| Compound | Symmetry | Case | Theory | Remark | Result | expt. |
|---|---|---|---|---|---|---|
| tin(II) oxide | Fm-3m, No. 225 | - | DFT-LDA | doubtful: it includes the strain energy of another functional's geometry | ΔE (vs. Cmce phase) 337.0 meV per atom | - |
| CoCaBO4 | Ccc2, No. 37 | - | DFT (r2SCAN) | - | magnetic moment per atom 0.00 Bohr magnetons per atom | - |
| VInS2Se2 | Cm, No. 8 | - | PBE+D3(BJ) | - | magnetic moment per atom 0.33 Bohr magnetons per atom | - |
| HfSSe | Pm, No. 6 | ε_biax = -1.5% in the (001) plane, all other strains zero | PBE+D3(BJ) | - | ⟨d_NN⟩ 2.564 angstrom; smallest first-neighbour distance of selenium 2.636 angstrom; longest Se bond length in the first coordination shell 2.661 angstrom | - |
| cadmium monoxide | P42/mnm, No. 136 | - | DFT (PBE) | - | volume per atom 18.0 Å3/atom | CdO (Fm-3m): volume = 12.95 Å³/atom (diffraction) |
| AlB2-type titanium diboride | P6/mmm, No. 191 | at a pressure of 4 GPa | PW91 | - | calculated band-gap energy 0.00 eV | TiB2 (P6/mmm) at ambient pressure: band gap = 0 eV (a metal, no gap) |
| Cu2Mg2SiGeO8 | Imm2, No. 44 | biaxial ε_∥ = +1.2%, (100) plane | DFT (PBEsol) | - | calculated band-gap energy 0.00 eV | - |
| Mo2TaCN2 | Amm2, No. 38 | - | MACE-MPA-0 (machine-learned potential) | - | E_f -0.47 eV per atom | - |
| PbGePAs | R3m, No. 160 | - | DFT-LDA | - | lowest zone-center optical phonon frequency (negative if imaginary) 45.39 cm-1 | - |
| Al2BiLaO6 | P42/mcm, No. 132 | - | DFT (PBEsol) | - | directionally averaged hole effective mass (harmonic mean) 1.164 m0 | - |
| Ni4Pt4Ge3Si5 | Pm, No. 6 | - | DFT (PBE) | - | density of states within about 0.4 eV of the Fermi energy 0.287 states/eV per atom | - |
| SnSi2 | I4/mmm, No. 139 | - | DFT (PBE) | - | density of states within about 0.2 eV of the Fermi energy 0.456 states/eV per atom | - |
| GeSi5C5Sn | P3m1, No. 156 | - | rev-vdW-DF2 | - | calculated band-gap energy 0.00 eV | - |
| BST 50/50 | Fm-3m, No. 225 | - | PBE+U | - | volume per atom 13.0 Å3/atom | - |
| ordered Hf0.25Ti0.75Si2 | Amm2, No. 38 | - | PET-MAD-S 1.6 (machine-learned potential) | - | E_f -0.54 eV per atom | - |
| SnZnO2 | P4mm, No. 99 | - | r²SCAN+D3(BJ) | - | volume per atom 16.8 Å3/atom | - |
| AgPd | Pm, No. 6 | - | DFT (PBEsol) | - | density 11.50 g/cm3; ⟨d_NN⟩ 2.772 angstrom; lattice constant a 4.842 angstrom; b-axis length 2.794 angstrom; unit-cell edge length c 6.865 angstrom; conventional-cell β 90.04 ° | - |
| CsKClI | P4/mmm, No. 123 | at a pressure of 0.5 GPa | DFT (PBEsol) | - | volumetric strain -3.724 % | - |
| MoSSe | P-3m1, No. 164 | lattice fixed to that of HfSSe | rev-vdW-DF2 | doubtful | density of states within about 0.2 eV of the Fermi energy 0.656 states/eV per atom | - |
| AlIn6PAs6 | Cm, No. 8 | biaxial ε_∥ = +1%, (010) plane | DFT (r2SCAN) | - | longest As bond length in the first coordination shell 2.670 angstrom; strain component in the direction normal to (010) -0.649 % | - |
| PbIn | Pm-3m, No. 221 | - | PET-OMAD-S (machine-learned potential) | - | volume per atom 28.1 Å3/atom | - |
| zirconium(IV) carbide | Fm-3m, No. 225 | lattice fixed to that of TaC | DFT (PBE) | - | density of states within about 0.2 eV of the Fermi energy 0.137 states/eV per atom; Voigt–Reuss–Hill shear modulus 223.0 GPa; VRH Young's modulus 561.0 GPa; second-order elastic constant C11 818.0 GPa; second-order elastic constant C12 169.9 GPa; second-order elastic constant C44 173.0 GPa | unstrained ZrC (Fm-3m): shear modulus = 162 GPa, C11 = 470 GPa (roughly, at room temperature, from phonon dispersion curves), C12 = 100 GPa (roughly, at room temperature, from phonon dispersion curves), C44 = 160 GPa (roughly, at room temperature, from phonon dispersion curves); unstrained ZrC (cubic, Fm-3m): Young's modulus = 407 GPa (polycrystal, 293 K) |
| LaCo10Ga3 | Fmm2 | - | DFT (PBE) | - | E_f -0.18 eV per atom | - |
| Al2CaSrO6 | P4/mmm, No. 123 | +0.75% axial strain in the [001] direction | DFT (PBE) | - | density of states within about 0.2 eV of the Fermi energy 0.642 states/eV per atom; elastic strain energy 0.397 meV per atom; σ (uniaxial, tension positive) 1.619 GPa | - |
| CrAg2SiO5 | P4/nmm, No. 129 | - | PBE+U | - | E_f -1.76 eV per atom | - |
| Mg4VN4 | P-43m | -1.2% biaxial strain in the (001) plane | DFT-LDA | - | density of states within about 0.2 eV of the Fermi energy 0.331 states/eV per atom; electron spin polarization in an energy window around E_F 99.83 %; maximum local spin moment 1.118 Bohr magnetons | - |
| MgZn4O5 | C2/m | -1% biaxial strain in the (001) plane | DFT (r2SCAN) | - | lattice constant a 9.878 angstrom; b-axis length 2.982 angstrom; unit-cell edge length c 7.389 angstrom; density 6.370 g/cm3; ⟨d_NN⟩ 2.104 angstrom; smallest first-neighbour distance of zinc 2.110 angstrom | - |
| PbGeO3 | Pm-3m | -2% uniaxial strain along [001] | hybrid DFT (HSE06) | - | calculated lowest direct band-gap energy E_dir 3.043 eV | - |
| Ru3NbO8 | Cmmm, No. 65 | - | MACE-MPA-0 (machine-learned potential) | - | incompressibility 220 GPa | - |
| PbGeSiN4 | Pm, No. 6 | - | DFT (r2SCAN) | - | calculated band-gap energy 0.76 eV | - |
| InAgK2Cl6 | Fm-3m, No. 225 | - | DFT (PBEsol) | - | volume per atom 27.0 Å3/atom | - |
| Pb2TiNbO6 | P4/mmm | - | rev-vdW-DF2 | - | volume per atom 13.2 Å3/atom | - |